Simulation summary

NiPtCo4Fe4 (Amm2), under 10 GPa pressure by PBEsol => theoretical electronic band gap 0.0 eV
ordered Al0.8Ga0.2Sb (I-4) by LDA => hole effective mass mh* harmonically averaged over directions 0.157 m_0
ordered Zn0.5Cd0.5As4 (P-1) by HSE06 => mean density of states in a window of roughly ±0.2 eV centred on EF 0.022 states/eV per atom
NbAs (I41md) by LDA => V/N 17 Å³/atom; vs experimental value: volume 17.39 Å³/atom (diffraction)
PrMo2Si2C (P4/mmm), -0.75% biaxial strain in the (001) plane by WC => mean density of states in a window of roughly ±0.2 eV centred on EF 0.528 states/eV per atom
AlZn7 (Fm-3m) by SG4 => Poisson's ratio νH in the Hill approximation 0.339, polycrystalline longitudinal sound velocity 4.321 km/s, polycrystalline shear wave velocity 2.134 km/s, Debye temperature (elastic) 292.4 K
LaZrPd6 (P4/mmm), +0.75% uniaxial strain along [100] by MACE-MPA-0 (machine-learned potential) => V/N 18 Å³/atom
In2GaAlN4 (Amm2) by HSE06 => theoretical electronic band gap 1.9 eV
Hg2PoTe (P4/mmm), +3% uniaxial strain along [110], other dimensions held by r2SCAN => softest optical mode frequency at q = 0 (negative if unstable) 12.60 cm-1
HfZrO4 (Cmmm) by HSE06 => Debye temperature (elastic) 547.3 K
Ge6SSeTe4 (P-3m1) by MACE-MPA-0 (machine-learned potential) => B0 53 GPa
CO2 (Pbcn), under 3 GPa pressure by rVV10 => softest optical mode frequency at q = 0 (negative if unstable) -37.06 cm-1
LiF2H (R-3m), +4.5% equibiaxial strain in (11-20), other strain components zero by LDA => E_strained − E_unstrained 15.90 meV atom⁻¹, mean biaxial stress (tension positive) 7.321 GPa
AlN (R3m) by r2SCAN => V/N 10 Å³/atom; vs experimental value: AlN (P63mc): volume 10.43 Å³/atom (diffraction)
BaCs2Te2 (Ibam), at the lattice parameters of Cs2PbTe2 by r2SCAN => electron band mass 1.25 m_0
Fe4BaO7 (P6_3/m) by r2SCAN (remark: not the ground state) => unit cell dimension a 5.196 Å, length of lattice vector c 13.83 Å, mass density 4.854 g/cc, average distance from each atom to its closest neighbor 1.983 Å; vs experimental value: a = 5.16, c = 13.811 Å (diffraction)
CrAlF6 (P4/mmm), spins 120° spiral by WC => largest atomic spin magnetic moment 2.688 Bohr magnetons, E − E(FM start) -43.38 meV per Cr atom
HfPt2NiGe2 (P-4m2) by MACE-MPA-0 (machine-learned potential) (remark: without LO-TO splitting) => highest Γ-point phonon frequency 181 cm-1
SnSc6Te4S (C2/m), at the lattice parameters of Sc6GeTe4S by PBEsol => mean density of states in a window of roughly ±0.4 eV centred on EF 0.517 states/eV per atom
PdTlCsSe2 (Imm2) by r2SCAN => electron band mass 0.61 m_0
SnTe3 (Cmcm) by rVV10 (remark: doubtful: it relaxed to a cell whose proportions differ from the given one's by over 8%) => V/N 33 Å³/atom
Sn3HfS6Se2 (P3m1), -1.5% equibiaxial strain in (10-10) by rev-vdW-DF2 => V/N 23 Å³/atom
ZnCo2Sc3 (P4/mmm) by PBEsol => V/N 16 Å³/atom
W2Ba3O9 (R-3m), under 1.5 GPa pressure by HSE06 => (V − V0)/V0 -1.386 %
SnRb2H5F (I4mm) by DD-r²SCANH => theoretical smallest direct gap 4.725 eV, median ħω of optical transitions 10.42 eV
ordered Mg0.5Cd0.5PbO2 (Pmm2) by LDA => theoretical smallest direct gap 1.672 eV
Ti2Ni4ZnAl (P-3m1), on the lattice of Hf2Ni4ZnAl by PBEsol => B0 116 GPa
Sr2CoPd3Ga4 (P-4m2) by MS-PBEl => magnetic moment per atom 0.1 μB/atom
Co3MoSi2 (P4/mmm) by r2SCAN => V/N 11 Å³/atom
Co2Fe2Mn3 (R3m), +1% equibiaxial strain in (0001) by BEEF-vdW => mean density of states in a window of roughly ±0.2 eV centred on EF 1.578 states/eV per atom
Ba3NbFe2S9 (P-3m1) by r2SCAN => mass density 4.505 g/cc, average distance from each atom to its closest neighbor 2.597 Å, unit cell dimension a 6.783 Å, length of lattice vector c 8.373 Å, average distance from the Ba site to its 12 nearest neighbors 3.400 Å
cubic pyrochlore Ta2Ca2O7, under uniaxial strain of +1% in the [110] direction, other dimensions fixed by HSE06 => theoretical electronic band gap 3.8 eV